DFT results

Compound & Symmetry & System & measured & Functional & Remark & Volume [Å³/atom] \\
\hline
Ga$_2$SSe$_2$ & Imm2 & under biaxial strain of +2% in the (001) plane & - & PET-OMat-S (machine-learned potential) & - & 26.0 \\
MgPb2SnTe4 & P2/m & - & - & PET-MAD-S 1.6 (machine-learned potential) & - & 32.3 \\
Hg$_4$Mg$_2$Te$_5$Se & Cm & - & - & HSE & - & 33.6 \\
Ni-Ir-Co compound NiIr$_3$Co$_4$ & C222 & - & - & r²SCAN+rVV10 & - & 12.2 \\
BaSF & C2/m & - & volume = 22.68 Å³/atom (293 K, diffraction) & HSE & - & 22.9 \\
NaGaSe$_2$ (sodium gallium selenide) & I-42d & - & - & r²SCAN & - & 26.4 \\
BaSnS$_3$ (barium tin sulfide) & C2/m & - & - & PET-OMAD-S (machine-learned potential) & - & 25.3 \\
Mg-Ni-In compound MgNi$_2$In & P4/mmm & - & - & TPSS & - & 14.4 \\
K$_4$ZnSb$_2$ (potassium zinc antimonide) & R-3m & - & - & r²SCAN+D3(BJ) & - & 41.6 \\
MoRh2Ru4Ta & P4/mmm, #123 & - & - & PET-OMat-S (machine-learned potential) & - & 14.5 \\
Sn$_7$C (tin carbide) & P-43m & - & - & r²SCAN+rVV10 & - & 29.3 \\
LiSe3S5 & P1 & - & - & r²SCAN+D3(BJ) & doubtful: this method may have relaxed the cell to another structure than the given one & 22.8 \\
Sc$_2$TiZnN (scandium titanium zinc nitride) & P4/mmm & - & - & HISS & - & 15.6 \\
Ti2GaSb3 & P-4m2 & - & - & r²SCAN & - & 20.3 \\
Hf-Ga-Al compound HfGaAl$_2$ & I4/mmm & - & - & r²SCAN-L & - & 16.9 \\
TiGeSi & C2/c & - & - & r²SCAN & - & 14.9 \\
Ni-Zn compound NiZn$_8$ & I4/mmm & - & - & r²SCAN & - & 13.3 \\
bismuth oxytelluride & I4/mmm & +2% [001] uniaxial strain & - & r²SCAN & - & 20.6 \\
ordered Ga$_{0.5}$Al$_{0.5}$As$_{0.5}$Sb$_{0.5}$ & Pmc2$_1$ & under biaxial strain of +1% in the (100) plane & - & SCAN0 & - & 25.7 \\
MgCa2S3 & Immm & - & - & PET-OMAD-S (machine-learned potential) & - & 20.7 \\
Hf-Ru compound Hf$_2$Ru & P-3m1 & - & - & r²SCAN & - & 18.3 \\
yttrium nickel borocarbide & I4/mmm & under biaxial strain of -2.4% in the (100) plane & - & r²SCAN & - & 10.5 \\
MgCdZn2TeS3 & Cm & - & - & PET-OMAD-S (machine-learned potential) & - & 23.5 \\
GdSeF & P4/nmm & - & - & SevenNet-l3i5+D3(BJ) (machine-learned potential) & - & 18.1 \\
Hf-Ti-Cu compound HfTiCu & P4/mmm & - & - & BEEF-vdW & - & 17.3 \\
trimanganese silicide & Fm-3m & -1.2% [001] uniaxial strain & unstrained Mn3Si (Fm-3m): volume = 11.67 Å³/atom (diffraction) & PET-OMat-S (machine-learned potential) & - & 11.0 \\
InAl3P4 & Amm2 & at 3 GPa & - & vdW-DF3-opt2 & - & 21.1 \\
mercury(II) hexafluorosilicate & R-3 & - & - & r²SCAN & - & 12.5 \\
RuAuO$_3$ (ruthenium gold oxide) & Pmmm & - & - & GGA-PBEsol & - & 11.7 \\
Sc2Al & I4/mmm & - & - & r²SCAN & - & 21.2 \\
Al$_2$Mg$_2$Te$_4$Se & P-3m1 & +1% [1-100] uniaxial strain & - & r²SCAN+D3(BJ) & - & 28.4 \\
MgMnO2 & P4/mmm & - & - & PET-OMat-S (machine-learned potential) & not the ground state & 10.7 \\